First-principles data

alpha-P4S5 / optB86b-vdW (remark: doubtful: it includes the strain energy of another functional's geometry) / energy of formation: -0.2 eV/atom; vs experiment: formation enthalpy = -72.8 kcal/mol (298 K)
V6CoSe2 in P-62m, #189 / MACE-MPA-0 (machine-learned potential) / energy of formation: -0.2 eV/atom
RbAlS2 in C2/c, #15 / r2SCAN+D4 / energy of formation: -1.6 eV/atom
LaTiGaGe2 in I-4m2 / LDA / energy of formation: -0.6 eV/atom
Zr2Ti3Ir in R-3m, #166 / r2SCAN / energy of formation: -0.5 eV/atom
KSe8 in I-4m2 / LDA (remark: doubtful: it includes the strain energy of another functional's geometry) / energy of formation: 0.0 eV/atom
TaMoPt4 in Pmmm / vdW-DF3-opt1 / energy of formation: -0.6 eV/atom
RbAgNa2SeS in Imm2, #44 / r2SCAN+SOC / energy of formation: -0.8 eV/atom
ordered Ga0.5In0.5As0.5Sb0.5 in P3m1, #156 / r2SCAN / energy of formation: -0.3 eV/atom
Rb2TiBr6 in Fm-3m / PET-OMAD-S (machine-learned potential) / energy of formation: -1.6 eV/atom; vs experiment: formation enthalpy = -1517 kJ/mol
A15 Mo3Si in Pm-3n / r2SCAN / energy of formation: -0.3 eV/atom; vs experiment: formation enthalpy = -116.4 kJ/mol (298 K, Knudsen effusion)
Lu2HfN3 in P-3m1, #164 / PBEsol / energy of formation: -2.0 eV/atom
SrIn4 in I4/mmm, #139 / PBEsol / energy of formation: -0.3 eV/atom
Sc3SiN in P4/mbm, #127 / PBEsol / energy of formation: -1.2 eV/atom
CuAgCl2 in P-4m2, #115 / r2SCAN / energy of formation: -0.6 eV/atom
NaAgIn2S2Te2 in C2, #5 / HSE06 / energy of formation: -0.7 eV/atom
Pb3HgTe4 in Pm / r2SCAN / energy of formation: -0.3 eV/atom
Pd2GaSi in P4/mmm, #123 / PBEsol / energy of formation: -0.5 eV/atom
TiCu4Al3 in P4/mmm / PBEsol / energy of formation: -0.3 eV/atom
Cd2OS in I-42d, #122 / PBEsol+D3(BJ) (remark: doubtful: it includes the strain energy of another functional's geometry) / energy of formation: -0.8 eV/atom
ordered Cd0.5Zn0.5PbAs2 in I-4, #82 / PBEsol / energy of formation: 0.0 eV/atom
ordered GaP0.2As0.8 in I-4m2, #119 / LDA (remark: doubtful: it includes the strain energy of another functional's geometry) / energy of formation: -0.3 eV/atom
Cd3Zn4Se7 in R3m / r2SCAN / energy of formation: -0.8 eV/atom
ordered In0.25Al0.75P0.25Sb0.75 in R3m, #160 / LDA / energy of formation: -0.2 eV/atom